compound; space group; case; observed; functional; remark; ω_max(Γ) [cm^-1]
rock-salt sodium iodide; -; -; NaI (Fm-3m): highest zone-centre phonon = 115 cm⁻¹ (film, far-infrared transmission); PBE; without LO-TO splitting; 104
delafossite copper gallium oxide; R-3m, rhombohedral; +2% equibiaxial strain in (0001); unstrained CuGaO2 (rhombohedral delafossite, R-3m): highest zone-centre phonon = 729 cm⁻¹ (Raman spectroscopy); PBEsol; without LO-TO splitting; 694
B2AsSb; P-4m2; +2.4% biaxial strain in the (001) plane; -; PET-MAD-S 1.6 (machine-learned potential); without LO-TO splitting; 672
Li3Sb; Fm-3m; +0.5% uniaxial strain along [111]; -; PBEsol; without LO-TO splitting; 344
potassium hydride; Fm-3m, cubic; -; -; PET-OMAD-S (machine-learned potential); without LO-TO splitting; 442
In2GaAlAs4; P-42m, tetragonal; -; -; PBEsol; without LO-TO splitting; 335
TiTaCN; P4/mmm, tetragonal; -; -; MACE-MPA-0 (machine-learned potential); without LO-TO splitting; 475
rhombohedral Al4C3; R-3m; +1% biaxial strain in the (0001) plane, other dimensions held; unstrained Al4C3 (R-3m): highest zone-centre phonon = 864.4 cm⁻¹ (powder, Raman); PBEsol; without LO-TO splitting; 855
rock-salt ScAs; Fm-3m; -; -; PET-MAD-S 1.6 (machine-learned potential); without LO-TO splitting; 223
NiAs-type nickel antimonide; -; -; -; PBEsol; without LO-TO splitting; 264
PtCuAl2; P3m1; -; -; PET-MAD-S 1.6 (machine-learned potential); without LO-TO splitting; 379
PtIn2; Fm-3m; -; -; PBEsol; without LO-TO splitting; 139